Computed values

Formula  Space group  Case  Method  Remark  Result  measured
MgLa2GeO6  R-3, #148  under uniaxial strain of +3% in the [11-20] direction, other dimensions fixed  DFT-r2SCAN  without LO-TO splitting  highest Γ-point phonon frequency 692 cm^-1  -
HfZrS2Te2  Cm, #8  -  SCAN+rVV10  -  atomic volume 27.1 Å3/atom  -
GeSbTe3  R-3, #148  -  PET-OMat-S+D3(BJ) (machine-learned potential)  -  min. optical phonon freq. at Γ (imag. as negative) 35.27 cm^-1  -
Cs2LiIrCl6  Fm-3m  -  HSE12s  -  computed direct gap Eg,dir 3.322 eV; directional harmonic mean hole mass ⟨1/mh*⟩⁻¹ 2.626 m_e; shear modulus (VRH average) 8.81 GPa; aggregate Young's modulus Y (VRH) 23.42 GPa; Poisson's ratio (Voigt–Reuss–Hill average) 0.329; polycrystalline P-wave velocity 2.831 km/s  -
B19 TiPt  Pmma  -1% biaxial strain in the (001) plane  DFT-PBEsol  -  min. optical phonon freq. at Γ (imag. as negative) 70.68 cm^-1  -
CdHg3SeS2Te  Cm, #8  -  vdW-DF3-opt1  -  atomic volume 28.8 Å3/atom  -
LaBiO2Cl2  P4mm  -  PET-OMAD-S (machine-learned potential)  -  second-order elastic constant C44 22.64 GPa; Poisson's ratio (Voigt–Reuss–Hill average) 0.301; polycrystalline P-wave velocity 3.654 km/s; aggregate shear-wave velocity VS 1.948 km/s; elastic Debye temperature θD 243.4 K  -
MoCu  Amm2, #38  -  DFT-PBEsol  -  resistivity ρ at 300 K 61.0 μΩ cm  -
Ba2Ag2SO3  Fmmm, #69  -  DFT-PBEsol  -  density of states N(E) averaged over approximately EF ± 0.4 eV 0.357 states/eV per atom; shear modulus (VRH average) 34.16 GPa; aggregate Young's modulus Y (VRH) 89.46 GPa; highest phonon frequency at q = 0 for the cell used in the calculation 543.9 cm^-1; Poisson's ratio (Voigt–Reuss–Hill average) 0.309; polycrystalline P-wave velocity 4.425 km/s  -
TiW4  P-1, #2  -  HSE12s+SOC  -  computed electronic band gap 0.00 eV  -
Cd2AgZn  P4mm, #99  cell parameters taken from Au2AgZn  AM05  doubtful  average band velocity magnitude at EF 12.38 10⁵ m/s  -
Co2FeAl  Fm-3m  -3% biaxial strain in the (001) plane, other dimensions held  DFT (LDA)  -  magnetic moment 1.16 Bohr magnetons per atom  unstrained Co2FeAl (Fm-3m): saturation moment per atom = 1.175 μB (polycrystal, 10 K, M-H loop)
SnTiO3  P21/m, #11  +2.4% equibiaxial strain in (010), other strain components zero  r²SCAN+rVV10  -  mean nearest-neighbor separation 1.889 angstrom; d_min(Sn–first shell) 2.101 angstrom; d_max from Sn to its first coordination shell 2.239 angstrom  -
ZrWS2Te2  P3m1  -  rVV10  -  min. optical phonon freq. at Γ (imag. as negative) 20.32 cm^-1  -
ScPdSn  F-43m, #216  cell parameters taken from ScNiSn  DFT-PBEsol  -  resistivity ρ at 300 K 25.5 μΩ cm  -
Be2Cd3STe4  Imm2, #44  -  MACE-MPA-0+D3(BJ) (machine-learned potential)  -  atomic volume 26.9 Å3/atom  -